## KP₂Rh₂ [I4/mmm]
r2SCAN results
V/N: 19.9 Å^3/atom
experimental value: volume 19.59 Å³/atom (diffraction)

## RhAsTe [Pmn21]
r2SCAN+rVV10 results
V/N: 20.4 Å^3/atom

## Ga₂Ni₂TiV [P6₃/mmc]
PBE results
V/N: 13.5 Å^3/atom

## Cr2VF6 [P42/mnm]
r2SCAN+U+rVV10 results
V/N: 12.9 Å^3/atom

## K₂O₁₀U₃ [I4/mmm]
r2SCAN+U results
V/N: 14.9 Å^3/atom

## Re₄VW₄ [I4/mmm]
r2SCAN results
V/N: 15.1 Å^3/atom

## BaCdSb₂ [I4/mmm]
HSEsol results
V/N: 30.9 Å^3/atom

## CoSeO₃·H₂O [P-1]
r2SCAN+U results
V/N: 13.1 Å^3/atom

## PRe₃S₃ [R-3]
r2SCAN results
V/N: 19.0 Å^3/atom

## K3SiTe3 [C2/m]
r2SCAN results
V/N: 37.8 Å^3/atom
experimental value: volume 37.13 Å³/atom (diffraction)

## CeLaNi₂P₂ [P-3m1]
r2SCAN results
V/N: 18.5 Å^3/atom

## PbCeBr6 [P-31c]
r2SCAN+rVV10 results
V/N: 34.8 Å^3/atom

## KAg3Te3 [Fmmm]
r2SCAN+rVV10 results
V/N: 30.3 Å^3/atom

## In₄Pt₅Th₂ [R3m]
r2SCAN results
V/N: 21.8 Å^3/atom

## PdSnTh [P6₃mc]
r2SCAN results
V/N: 24.5 Å^3/atom

## Li4MnH6 [Im-3m]
r2SCAN results
V/N: 9.1 Å^3/atom